CsErZnSe3 [Cmcm] | PBE0 (remark: 4f levels left out) | calculated band gap Eg: 3.82 eV; vs lab value: optical gap 2.56 eV (for the face normal to the 10.9 Å axis, at an unstated temperature, by optical absorption, on a single crystal)
CaC2-type KO2 | optB88-vdW | net spin moment: 0.33 μB/atom
triclinic Ag2Mo2O7 | B3LYP (remark: it relaxed far from the starting structure) | mean atomic volume: 15.4 Å^3/atom; vs lab value: volume 13.36 Å³/atom (diffraction)
GdB6 [Pm-3m] | r2SCAN+D4 | modulus of elasticity in shear (isotropic): 105 GPa | isotropic Young's modulus: 264 GPa | Poisson coefficient ν in the isotropic approximation: 0.258 | elastic modulus C11: 498 GPa | elastic modulus C12: 23.8 GPa | elastic modulus C13: 23.8 GPa; vs lab value: Young's modulus 209 GPa (polycrystal, 96.7% dense), C11 467 GPa (single crystal, 200 K, ultrasonic), C12 51 GPa (single crystal, 200 K, ultrasonic)
skutterudite IrSb3 | rVV10 | unit-cell edge length a: 9.501 Å; vs lab value: a = 9.251 Å (skutterudite)
cubic BN | HSE06 (remark: of the electrons alone, at long wavelengths) | refractive index: 2.10 | birefringence magnitude: 0.000; vs lab value: refractive index 2.1 (zincblende); BN (hexagonal layered (hBN), P63/mmc): size of the birefringence 0.9 (single crystal, at 250 nm, optically negative, imaging spectroscopic ellipsometry)
Heusler Fe2MnSi | BLYP (remark: in its own antiferromagnetic order) | net spin moment: 0.00 μB/atom; vs lab value: saturation moment per atom 0.4625 μB (2 K, spontaneous magnetization)
BaGd2ZnO5 [Pnma] | r2SCAN, with HSE06's ε∞ | εs: 21.3; vs lab value: static permittivity 17.2 (ceramic, at 9.8 GHz)
DyFeO3 [Pnma] | PBEsol | εs: 56.3; vs lab value: static permittivity 24.2 (along b, 2 K, LCR meter at 27 kHz)
scheelite-type BaMoO4 [I41/a] | r2SCAN | εs: 9.4; vs lab value: static permittivity 9.3 (ceramic, microwave frequency)
iridarsenite (IrAs2), r2SCAN-optimized structure | HSE06 with spin-orbit coupling | calculated direct band gap: 1.56 eV
rock-salt EuS [Fm-3m] | LAK | mean atomic volume: 26.4 Å^3/atom; vs lab value: volume 26.58 Å³/atom (diffraction)
cubic Laves phase PrPt2 | r2SCAN | mean atomic volume: 19.7 Å^3/atom; vs lab value: volume 19.09 Å³/atom (diffraction)
NaCl-type YbP | rVV10 | elastic modulus C33: 168 GPa | elastic modulus C44: 26.1 GPa | elastic modulus C66: 26.1 GPa; vs lab value: C44 62 GPa (NaCl structure, single crystal, Brillouin scattering)
SmCrO3 [Pnma] | vdW-DF3-opt2 | longitudinal sound velocity: 6.55 km s⁻¹ | transverse sound velocity: 3.53 km s⁻¹ | Debye temperature θD: 522 K
cooperite (PtS) | revPBE+D3 | mean atomic volume: 18.1 Å^3/atom; vs lab value: volume 18.36 Å³/atom (diffraction)
monoclinic W18O49 | rev-vdW-DF2 | m_spin(W): 0.00 μB
LiBaB9O15 [R-3c] | revPBE+D3 | unit-cell edge length a: 11.103 Å | c-axis length: 17.117 Å; vs lab value: a = 10.982, c = 17.067 Å (diffraction)
LaPO4 [P21/c] | r2SCAN0 | K0: 121 GPa; vs lab value: bulk modulus 117 GPa (polycrystal)
Na2Ti2As2O [I4/mmm] | BEEF-vdW (remark: in its own antiferromagnetic order) | net spin moment: 0.00 μB/atom
Ba2GaSe4 [P21/c], on the r2SCAN+rVV10 structure | PBE0 | calculated band gap Eg: 2.61 eV; vs lab value: band gap 1.63 eV (UV/vis/NIR diffuse reflectance)
orthorhombic FeTe2 | PBE | enthalpy of formation: -0.17 eV atom⁻¹; vs lab value: formation enthalpy -17.2 kcal/mol (298 K)
wurtzite CdSe [P63mc] | r2SCAN+rVV10 (remark: of the electrons alone, at long wavelengths) | refractive index: 2.53 | birefringence magnitude: 0.0335; vs lab value: refractive index 2.5 (infrared transparency range), size of the birefringence 0.019 (wurtzite, single crystal)
ReSi [P213] | r2SCAN+D3 | unit-cell edge length a: 4.749 Å; vs lab value: a = 4.774 Å (FeSi type)
1T-PtS2 [P-3m1], geometry: r2SCAN-rVV10 | LAK | calculated band gap Eg: 0.99 eV; vs lab value: band gap 0.7 eV (powder, quoted from Hulliger)
CsTmZnTe3 [Cmcm] | rev-vdW-DF2 | enthalpy of formation: -1.09 eV atom⁻¹
antimonselite (Sb2Se3) | PBE+D3 | unit-cell edge length a: 11.665 Å | unit cell dimension b: 3.989 Å | c-axis length: 11.360 Å; vs lab value: a = 11.68 Å (300 K, on the paper's own axes)
Nb3Br8 [R-3m] | PBE+D3 | mean atomic volume: 25.2 Å^3/atom; vs lab value: volume 25.64 Å³/atom (diffraction)
YB6 [Pm-3m] | BEEF-vdW | enthalpy of formation: -0.40 eV atom⁻¹
Rh2TiSn [I4/mmm] | r2SCAN, corrected for spin-orbit coupling | enthalpy of formation: -0.78 eV atom⁻¹
zircon-type YCrO4 | rVV10 | enthalpy of formation: -2.83 eV atom⁻¹
beta-AgI [P63mc] | BLYP | modulus of elasticity in shear (isotropic): 6.17 GPa | isotropic Young's modulus: 16.8 GPa | Poisson coefficient ν in the isotropic approximation: 0.363 | elastic modulus C11: 29.1 GPa | elastic modulus C12: 17.5 GPa | elastic modulus C13: 14.5 GPa; vs lab value: shear modulus 4.4 GPa (β), Young's modulus 12 GPa (β), Poisson's ratio 0.4 (β), C11 29.3 GPa (295 K), C12 21.3 GPa (β, single crystal, 298 K, constant electric field), C13 19.6 GPa (β, single crystal, 298 K, constant electric field)